Simulation summary

According to r2SCAN meta-GGA, Sn2PdBa in #166 has an average volume per atom of 29 Å^3/atom.
According to DFT (PBEsol), Al3GaAs3Sb in #38 has an average volume per atom of 24 Å^3/atom.
At the revTPSS level, MgCdHg2Te4 in P-42m shows an average volume per atom of 35 Å^3/atom.
According to HSE06 hybrid DFT, ZnGa2Se2S2 in C2 has an average volume per atom of 23 Å^3/atom.
According to GFN1-xTB (tight binding), InGa4PAs4 in R3m has an average volume per atom of 24 Å^3/atom.
At the vdW-DF2 level, NiPdIn2 in #123 shows an average volume per atom of 19 Å^3/atom.
According to DFT (PBEsol), D022 Al3Nb in #139 (-1% uniaxial strain along [100]) has an average volume per atom of 16 Å^3/atom.
At the vdW-DF-C09 level, Co2GaGe2 in P-3m1 shows an average volume per atom of 14 Å^3/atom.
According to HSE06 hybrid DFT, Ta3TiSi2 in #42 (+1% biaxial strain in the (001) plane) has an average volume per atom of 16 Å^3/atom.
According to PET-OMat-S (machine-learned potential), ordered Mg0.75Zn0.25O in #12 (+1.6% biaxial strain in the (010) plane) has an average volume per atom of 10 Å^3/atom.
According to rev-vdW-DF2, 2H-NbS2 has an average volume per atom of 19 Å^3/atom.
According to r2SCAN meta-GGA, ordered Mg0.25Hg0.75S in #121 has an average volume per atom of 25 Å^3/atom.
According to DFT-LDA, AlY2Si2 in #71 has an average volume per atom of 19 Å^3/atom. When it is measured, the volume is 20.17 Å³/atom (diffraction).
At the DFT (PBEsol) level, fluorite CaF2 (-1.5% uniaxial strain along [110]) shows an average volume per atom of 13 Å^3/atom. As measured, unstrained CaF2 (Fm-3m) has a volume of 13.58 Å³/atom (diffraction).
According to HSE06 hybrid DFT, MoHfGe4 in #12 has an average volume per atom of 16 Å^3/atom.
At the HSE06 hybrid DFT level, PbSn2Pt3 in #155 shows an average volume per atom of 21 Å^3/atom.